Calculated properties

Ag₂Au₁₀Ca (space group P-1), silver-site magnesium (Mg_Ag), 1/4 substitution
functional: r2SCAN+SOC
mean density of states in a window of roughly ±0.4 eV centred on EF: 0.263 states/eV per atom

ZnSrOTe (space group Cmc2₁)
functional: MACE-MPA-0+D3(BJ) (machine-learned potential)
formation energy: -1.67 eV/atom

NbAuAl (space group P63/mmc)
functional: DFT (r2SCAN)
theoretical bandgap energy: 0.00 eV

ordered Hf₀.₂₅Zr₀.₅Ti₀.₂₅Si₂ (space group Amm2), neutral hafnium-on-zirconium antisite (Hf_Zr), periodic cell with 36 atoms
functional: DFT-PBEsol
mean density of states in a window of roughly ±0.4 eV centred on EF: 0.273 states/eV per atom

BaSb₂B₂O₇ (space group R32), boron-site aluminum (Al_B), 1/6 substitution
functional: DSH
theoretical largest energy gap near the Fermi level: 4.650 eV
theoretical HOMO-LUMO gap: 4.650 eV

Al₂RhRu (space group Fm-3m), neutral aluminum-on-rhodium antisite (Al_Rh), periodic cell with 32 atoms
functional: LAK
remark: doubtful
mean density of states in a window of roughly ±0.4 eV centred on EF: 0.224 states/eV per atom

Sc₂YO₄ (space group Cmcm), neutral oxygen interstitial (Oᵢ), 42-site supercell, all Δμ = 0 relative to the elemental phases
functional: DFT (r2SCAN)
formation enthalpy: -3.23 eV

TeO₃ (space group C2/m), nanosheet, 1 ML
functional: GW (G0W0@PBEsol)
theoretical bandgap energy: 6.16 eV
measured: bulk TeO3 (VF3-type rhombohedral (phase I, beta-TeO3), R-3c): band gap 3.25 eV (powder)

ZnPdYb, film with its surfaces parallel to the (001) planes, thickness ≈ 8 Å, Ce substituted for the outermost Yb
functional: LDA+SOC
remark: doubtful
mean density of states in a window of roughly ±0.2 eV centred on EF: 2.218 states/eV per atom

Ba2ZnSe3 (space group Pnma)
functional: hybrid DFT (HSE06)
a-axis length: 9.204 Å
b: 4.423 Å
cell length c: 17.74 Å

CoAgF₄ (space group Cmmm), (010) surface plane, t_film = 14.5 Å
functional: DFT-PBEsol
remark: not the ground state
work function: 6.87 eV

PtTeCl2 (space group P-1)
functional: r2SCAN+rVV10
a-axis length: 3.966 Å
b: 6.757 Å
cell length c: 7.719 Å
mass density: 6.671 g/cm3
average nearest-neighbor distance: 2.465 Å
mean layer spacing: 7.360 Å